Computed values

| Formula | Space group | Case | Functional | Result | experiment |
|---|---|---|---|---|---|
| tetragonal Mg6ZnMnO8 | P4/mmm | ion: Cu, by: interstitial, directions: 1 | r2SCAN (on a learned potential's structures, which DFT didn't relax again where its forces were small, with any size correction from that potential's own relaxations) | migration barrier for interstitial Cu along the easiest path 0.648 eV | - |
| NbP | P-6m2 | - | r2SCAN+rVV10 | density 6.46 g/cm³; cohesive energy 6.27 eV/atom; states at Fermi level 0.185 per eV per atom | NbP (tetragonal, I41md): density = 6.54 g/cm³ (theoretical density) |
| cubic LiTiCoGe | F-43m | - | PBEsol | formation energy -0.6 eV/atom | - |
| rhombohedral RbSnF3 | R-3 | - | vdW-DF-cx | density 4.09 g/cm³; energy above competing phases 20 meV/atom | - |
| tetragonal ThPb | I4_1/amd | - | r2SCAN | volume 31 Å³/atom | volume = 29.15 Å³/atom (diffraction) |
| orthorhombic PrScS3 | Pnma | - | r2SCAN | density 4.15 g/cm³; energy above competing phases -16 meV/atom | - |
| ZnBeSi2N4 | I-4 | - | r2SCAN+rVV10 | shear modulus 151 GPa; Young's modulus 371 GPa | - |
| rhombohedral ScWN3 | R3c | - | r2SCAN | electronic permittivity by r2SCAN 11.36 | - |
| MgAl2SiN4 | Pmn21 | - | HSE06 | volume 10 Å³/atom | - |
| LiPdCu | P4mm | - | r2SCAN | volume 13 Å³/atom | - |
| orthorhombic LaMg3Ir | Pnma | - | r2SCAN+rVV10 | density 5.76 g/cm³; energy above competing phases 25 meV/atom; cohesive energy 3.82 eV/atom; states at Fermi level 0.59 per eV per atom | - |
| orthorhombic YGaN2 | Pna2_1 | - | HSE06 | magnetic moment 0.0 μB/atom | - |
| orthorhombic LaFeSi2 | Cmcm | - | r2SCAN | formation energy -0.6 eV/atom | - |
| tetragonal Sr3Al2O6 | I4/mmm | - | the study of doping limits (r2SCAN+rVV10, against HSE06's band edges) | n-type doping limit below the conduction-band bottom 0.48 eV | - |
| tetragonal Cu2InBS4 | I-4 | - | r2SCAN+rVV10 | magnetic moment 0.0 μB/atom | - |
| PbCu2Te3 | Imm2 | - | r2SCAN+rVV10 | magnetic moment 0.0 μB/atom | - |